Simulation summary

1. Nb6C in P21/m, No. 11, ISPIN = 1: DFT (r2SCAN) mean atomic volume 16 Å^3/atom
2. As2TeSeS in P21/m, (102) surface: r²SCAN+rVV10 (remark: perhaps lowered by a distortion) surface energy per unit area 0.1 J/m²
3. In7V4Se14 in P3, (0001) surface: DFT (r2SCAN) surface energy per unit area 0.0 J/m²
4. CuSc2TaN4 in P21/c, No. 14: DFT (r2SCAN) net spin moment 0.0 μ_B/atom
5. LuFe2SiC in Cmcm, No. 63: DFT (r2SCAN) density ρ 8.35 g/cm³, energy relative to competing phases -21 meV per atom, atomization energy per atom 5.64 eV/atom, DOS(E_F) 0.33 per eV per atom
6. Ag3Sn6As in P-3m1, No. 164: DFT (r2SCAN) mean atomic volume 25 Å^3/atom
7. CuCoSe2 in P-42m, No. 111: DFT (r2SCAN) B_0 39 GPa
8. 8H-silicon carbide: r²SCANh mean atomic volume 10 Å^3/atom; vs measured: volume = 10.34 Å³/atom (8-layer polytype, diffraction)
9. ZnMnCrTe3 in Pm: r²SCAN+rVV10 density ρ 6.06 g/cm³, energy relative to competing phases 110 meV per atom, atomization energy per atom 3.12 eV/atom, DOS(E_F) 0.31 per eV per atom
10. LaCo2AlO5 in P1, No. 1: r²SCAN+U ΔE_f -2.6 eV/atom
11. Si3BN5 in P-6, No. 174: DFT (r2SCAN) mean atomic volume 10 Å^3/atom
12. NiAlSb in P3m1, No. 156: r²SCAN+rVV10 density ρ 6.35 g/cm³, energy relative to competing phases 28 meV per atom, atomization energy per atom 4.23 eV/atom, DOS(E_F) 0.35 per eV per atom
13. Ta3O4N in P-1, No. 2: DFT (r2SCAN) ΔE_f -2.4 eV/atom
14. CdZnTe2 in P-4m2: hybrid DFT (HSE06) calculated min. direct gap 1.82 eV
15. ordered CuTe0.2S0.8 in P-3m1, No. 164: r²SCAN+rVV10 density ρ 5.33 g/cm³, energy relative to competing phases 17 meV per atom, atomization energy per atom 3.78 eV/atom, DOS(E_F) 0.40 per eV per atom
16. SrCoMnN2 in R3, No. 146: DFT (r2SCAN) (remark: the magnetic order is undecided) highest magnetic moment on any atom 2.64 μ_B, magnetization 0.22 T, spin polarization ratio at the Fermi energy (absolute value) 100 %, ferromagnetic stabilization energy relative to the lowest competing magnetic order -137 meV per magnetic atom